Be2Si7S16 [I-42m]
functional: HSE06
calculated VBM–CBM gap: 3.2 eV

KTaWO6 [P3]
functional: r²SCANh
calculated VBM–CBM gap: 5.2 eV

CuAlSiO4 [R-3]
functional: r²SCAN+U
calculated VBM–CBM gap: 2.2 eV

BPSe4 [I222]
functional: HSE06
calculated VBM–CBM gap: 1.8 eV

ScMg3Al5C6 [Cm]
functional: r²SCANh
calculated VBM–CBM gap: 2.0 eV

CsSc(SeO3)2 [Pnma]
functional: r²SCAN+rVV10
calculated VBM–CBM gap: 4.7 eV
lab value: optical gap 5.2 eV (298 K, UV-vis diffuse reflectance)

ordered Ga0.25Al0.75As [Pmn2_1]
functional: HSE06
calculated VBM–CBM gap: 2.0 eV
lab value: Ga0.25Al0.75As (alloy, F-43m): band gap 2.0 eV (300 K, indirect, Schottky barrier photoresponse)

CaGeP2S6 [P1]
functional: DD-r²SCANH with spin-orbit coupling
calculated VBM–CBM gap: 3.1 eV

Sb2OSeS [C2/m]
functional: HSE06+D3
calculated VBM–CBM gap: 1.6 eV

Li2In2AlGe2As [Cc]
functional: HSE06
calculated VBM–CBM gap: 0.8 eV

Mg2C [P4_2/mnm]
functional: r²SCAN
calculated VBM–CBM gap: 0.0 eV

MgGa2GeN4 [Pmn2_1]
functional: DD-r²SCANH with spin-orbit coupling
calculated VBM–CBM gap: 4.3 eV

CdGa26P26S [R3m]
functional: r²SCANh
calculated VBM–CBM gap: 2.1 eV

Cu3GaTe4 [Pmn2_1]
functional: r²SCAN
calculated VBM–CBM gap: 0.0 eV

K6MgBr6Cl2 [Fm-3m]
functional: DD-RSH-CAM with spin-orbit coupling
calculated VBM–CBM gap: 7.8 eV

NbSbO5 [C2/m]
functional: HSE06
calculated VBM–CBM gap: 4.1 eV